Computed values

crystal, space group, case, theory, remark, result, measured
KRbAuBr3Cl, Pm, -, DFT-LDA, -, D(E) averaged from about 0.2 eV below to about 0.2 eV above EF 0.409 states/eV per atom, -
SrPdAlSi2, I-4m2, -, DFT-LDA, -, volume 17.8 Å³/atom, -
SrSnS2, R-3m, on the lattice of SrPbS2, DFT-LDA, without LO-TO splitting, highest optical phonon frequency at Γ 238 cm⁻¹, -
Na2OsZnC6N6, Fm-3m, -, DFT (PBEsol), -, E_onset (α = 10 μm⁻¹) 4.525 eV; R(589 nm) 9.374 %; index of refraction at 589 nm 1.883; extinction coefficient at 589 nm 0.000; index of refraction at 193 nm 1.567; extinction coefficient at 193 nm 0.454, -
Zr2Se, P4/nmm, -, DFT (PBEsol), -, volume 20.6 Å³/atom, Zr2Se (Pnnm): volume 19.91 Å³/atom (diffraction)
cinnabar (mercury sulfide), -, +0.75% shear strain between [0001] and [1-100], rVV10, -, ΔE vs. the undeformed cell 0.078 meV atom⁻¹; shear component of the stress tensor 0.134 GPa, -
MgZnO2, I41/amd, -1.5% biaxial strain in the (001) plane, r2SCAN meta-GGA, -, cell parameter a 4.164 angstrom; lattice parameter c 8.647 angstrom; density ρ 5.390 g/cm3; mean nearest-neighbour (NN) spacing 2.083 angstrom; shortest center-to-vertex distance in the O coordination polyhedron 2.083 angstrom; longest O bond length in the first coordination shell 2.213 angstrom, -
GaAlB2Sb4, Pmm2, +3% biaxial strain in the (001) plane, optPBE-vdW, -, ΔE vs. the undeformed cell 14.49 meV atom⁻¹; average in-plane stress (tensile positive) 3.007 GPa, -
KNbS3, R-3, -, MACE-MPA-0 (machine-learned potential), -, min. optical phonon freq. at Γ (imag. as negative) 40.40 cm⁻¹, -
ZnAl4Sb4S, R3m, -, r2SCAN meta-GGA, -, min. optical phonon freq. at Γ (imag. as negative) 39.72 cm⁻¹, -
B20 nickel monosilicide, -, +2.4% uniaxial strain along [111], HSEsol, -, D(E) averaged from about 0.2 eV below to about 0.2 eV above EF 0.238 states/eV per atom; ΔE vs. the undeformed cell 4.393 meV atom⁻¹; stress along the uniaxial loading direction (positive for tension) 4.849 GPa, -
TiPtS2Se2, Cm, -, rev-vdW-DF2, -, volume 20.2 Å³/atom, -
ScPtCo4, F-43m, -, DFT (PBEsol), -, c44 89.92 GPa; largest local magnetic moment (spin contribution) 1.611 μ_B; Poisson's ratio from the Hill-averaged bulk and shear moduli 0.320; aggregate compressional wave velocity VP 5.467 km/s; transverse elastic wave velocity in the polycrystal 2.813 km/s; elastic Debye temperature θD 403.8 K, -
K2NiF4-type Ba2ZrO4, -, -1.5% biaxial strain in the (001) plane, SevenNet-l3i5+D3(BJ) (machine-learned potential), -, min. optical phonon freq. at Γ (imag. as negative) 83.55 cm⁻¹, -
H4SnNBr3, R3, -, GAM, -, c13 7.62 GPa; c33 12.05 GPa; c44 3.30 GPa; Poisson's ratio from the Hill-averaged bulk and shear moduli 0.361; aggregate compressional wave velocity VP 2.314 km/s; transverse elastic wave velocity in the polycrystal 1.078 km/s, -
SrNiAuCd, R3m, -, r2SCAN+SOC, -, computed E_gap 0.00 eV, -